- Cu3CoNi2P3 in Amm2, -1.5% biaxial strain in the (010) plane: MS2 theoretical electronic band gap 0.0 eV
- 4H-germanium in No. 194: PBE (remark: without LO-TO splitting) top zone-centre optical mode 279 cm^-1 [experimental value: Ge (diamond, Fd-3m): highest zone-centre phonon 300.7 cm⁻¹ (single crystal, 298 K, Raman scattering)]
- CSi5 in No. 156: PBEsol mean density of states in a window of roughly ±0.2 eV centred on E_F 0.140 states/eV per atom, G_H 56.96 GPa, E_VRH 144.1 GPa, C11 157.5 GPa, C12 53.61 GPa, C13 65.48 GPa
- HfZr3O8 in No. 25, biaxially strained by +3% in the (001) plane, cell otherwise fixed: PBE (remark: doubtful) orientationally averaged effective hole mass (harmonic average) 1.427 m_e
- strontium hydride (SrH2) in No. 225: PBE static relative permittivity 10
- SnZnO2 in P4mm, at 6 GPa: rev-vdW-DF2 average volume per atom 14 Å³/atom
- CuAu-ordered GaAlN2, biaxial ε_∥ = +3%, (110) plane: HSE06 theoretical smallest valence-to-conduction band gap at the same k-point 3.799 eV
- Sr2SnTiO6 in I4/m: r2SCAN theoretical smallest valence-to-conduction band gap at the same k-point 3.522 eV
- boron nitride (BN), two-dimensional structure, under an in-plane biaxial strain of +1%: PET-MAD-S 1.6 (machine-learned potential) (remark: without LO-TO splitting) top zone-centre optical mode 1183 cm^-1
- SnSi4Ge5 in No. 160, biaxial ε_∥ = -0.5%, (10-10) plane: GFN1-xTB (tight binding) (remark: doubtful: the gap is so narrow that the bands may be crossed or inverted) theoretical smallest valence-to-conduction band gap at the same k-point 0.639 eV
- Sn2SiGe3N8 in No. 8: PBEsol crystallographic density D_x 6.563 g cm⁻³, nearest-neighbor distance averaged over all atoms 1.946 Å, lattice parameter a 10.29 Å, lattice parameter b 5.943 Å, c-axis lattice parameter 6.001 Å, β (conventional cell) 124.8 °
- MoAg in No. 65, biaxial ε_∥ = -1.6%, (100) plane: r2SCAN (remark: doubtful) strain energy E_s 1.541 meV/atom
- CsLaMoO5 in No. 129: PBEsol formation energy per atom -2.6 eV atom⁻¹
- rock-salt strontium sulfide in No. 225, +3% uniaxial strain parallel to [001]: WC (remark: doubtful) CBM effective mass 0.40 m_e
- TaWCo6 in No. 187, magnetic moments reversed on every other (0001) plane: PBE crystallographic density D_x 12.64 g cm⁻³, nearest-neighbor distance averaged over all atoms 2.492 Å
- Cd6S5Se in No. 8: HSE06@PBE theoretical smallest valence-to-conduction band gap at the same k-point 1.905 eV
- TaNbN in No. 8, +1.6% uniaxial strain parallel to [100]: r2SCAN mean density of states in a window of roughly ±0.2 eV centred on E_F 0.347 states/eV per atom, strain energy E_s 3.730 meV/atom, axial stress under uniaxial loading (tensile positive) 5.740 GPa
- terbium nitride (TbN) in No. 225: PBE magnetic moment per atom 3.0 μ_B/atom [experimental value: saturation moment per atom 3.15 μB (0 K)]
- copper tungsten sulfide (Cu2WS4), two-dimensional structure, under an in-plane biaxial strain of +4%: HSE06 E_vac − E_VBM 6.5 eV
- FeCoPt in No. 107: MACE-MPA-0 (machine-learned potential) average volume per atom 13 Å³/atom
- Pt5AgCu3Al3 in P2/m: RPBE mean density of states in a window of roughly ±0.4 eV centred on E_F 0.219 states/eV per atom
- PbNaAgSnSe4 in No. 5, at 2 GPa: PBE (remark: doubtful) CBM effective mass 0.40 m_e
- SrVO3 in No. 221, constrained to the SrMoO3 lattice: PBE+U magnetic moment per atom 0.2 μ_B/atom
- Na2SeO4 in Fddd, +2.4% uniaxial strain along [001]: PBE average volume per atom 15 Å³/atom [experimental value: unstrained Na2SeO4 (Fddd): volume 13.94 Å³/atom (diffraction)]
- PbCdS2 in No. 156, at 2 GPa: r2SCAN dilatation ΔV/V -4.288 %
- corundum-type In2O3 in R-3c, +4.5% shear strain between [1-100] and [0001]: HSE06@PBE theoretical smallest valence-to-conduction band gap at the same k-point 2.659 eV [experimental value: unstrained In2O3 (cubic bixbyite, Ia-3): band gap 2.7 eV (single crystal, photoemission)]
- Ag4OI2 in No. 139: SevenNet-l3i5 (machine-learned potential) bulk elastic modulus 45 GPa
- Hf2NbN3 in No. 139, +2.4% uniaxial strain parallel to [001]: r2SCAN (remark: doubtful) strain energy E_s 9.588 meV/atom
- Ga3Al5N8 in Cm: PBEsol lattice parameter a 20.99 Å, lattice parameter b 3.139 Å, c-axis lattice parameter 5.431 Å, crystallographic density D_x 4.383 g cm⁻³, nearest-neighbor distance averaged over all atoms 1.900 Å, β (conventional cell) 105.0 °
- Sr2HfTiO6 in No. 25: r2SCAN average volume per atom 13 Å³/atom
- thallium gallium disulfide (TlGaS2), two-dimensional structure: r2SCAN (remark: doubtful) CBM depth below vacuum 5.4 eV
- MoP in P-6m2: PBEsol softest optical mode frequency at q = 0 (negative if unstable) 411.4 cm^-1